LaTiO<sub>3</sub> (P3m1), fixed LaLuO<sub>3</sub> cell; GGA-PBEsol; electronic density of states near the Fermi level (within about 0.2 eV): 0.734 states/eV per atom; spin polarization near the Fermi level: 91.92 %; largest atomic spin magnetic moment: 0.766 μB; vs lab value: unstrained LaTiO3 (orthorhombic perovskite, GdFeO3-type, Pnma): ordered moment = 0.57 μB (for Ti, neutron powder diffraction)
ordered Zr<sub>0.25</sub>Ti<sub>0.75</sub>N (Pm-3m), under uniaxial strain of +2% in the [001] direction, other dimensions fixed; GGA-PBEsol; electronic density of states near the Fermi level (within about 0.2 eV): 0.425 states/eV per atom; strain energy: 5.988 meV per atom; uniaxial tensile stress (negative in compression): 9.957 GPa
In2TiMoO6 (P4/mmm), on the lattice of Li2TiMoO6; r2SCAN meta-GGA (remark: doubtful); electronic density of states near the Fermi level (within about 0.2 eV): 0.457 states/eV per atom
rock-salt CrN; GGA-PBEsol (remark: not the ground state); electronic density of states near the Fermi level (within about 0.2 eV): 1.119 states/eV per atom; ⟨v<sub>F</sub>⟩: 2.606 10⁵ m/s; spin polarization near the Fermi level: 51.71 %; Voigt–Reuss–Hill shear modulus: 101.5 GPa; Young's modulus (Voigt–Reuss–Hill average): 264.5 GPa; elastic tensor component C<sub>11</sub>: 458.6 GPa; vs lab value: Young's modulus = 400 GPa (B1-NaCl); CrN (Fm-3m): C11 = 540 GPa (film, X-ray diffraction strain analysis of a polycrystalline coating)
Ge1 Hg1 Li4 O4 (C2/m, no. 12), at 6 GPa; GGA-PBEsol; electronic density of states near the Fermi level (within about 0.2 eV): 0.149 states/eV per atom
WSnS<sub>3</sub>Te (P3m1); PBE+D3(BJ); electronic density of states near the Fermi level (within about 0.2 eV): 0.139 states/eV per atom
beta-Nb<sub>2</sub>N, (0001) biaxial strain, ε = -2.4%; vdW-DF-cx; electronic density of states near the Fermi level (within about 0.2 eV): 0.369 states/eV per atom
SrSnBi2 (I4/mmm), +1.6% uniaxial strain along [110]; LDA (VWN); electronic density of states near the Fermi level (within about 0.2 eV): 0.595 states/eV per atom
ScBN<sub>2</sub> (Aem2); vdW-DF-C09; electronic density of states near the Fermi level (within about 0.2 eV): 0.047 states/eV per atom
B2 AuMg; GGA-PBEsol; electronic density of states near the Fermi level (within about 0.2 eV): 0.289 states/eV per atom; ⟨v<sub>F</sub>⟩: 13.34 10⁵ m/s
RhPtCuAl (F-43m), at 9 GPa; GGA-PBEsol; electronic density of states near the Fermi level (within about 0.2 eV): 0.663 states/eV per atom; ⟨v<sub>F</sub>⟩: 4.093 10⁵ m/s
HfVP2 (Imm2); SCAN; electronic density of states near the Fermi level (within about 0.2 eV): 0.406 states/eV per atom; ⟨v<sub>F</sub>⟩: 2.279 10⁵ m/s; spin polarization near the Fermi level: -41.24 %; largest atomic spin magnetic moment: 0.868 μB